crystal & experiment & theory & volume [Å³/atom] \\
\hline
cubic LaCoO₃ & volume 11.15 Å³/atom (diffraction) & r2SCAN+U & 10.9 \\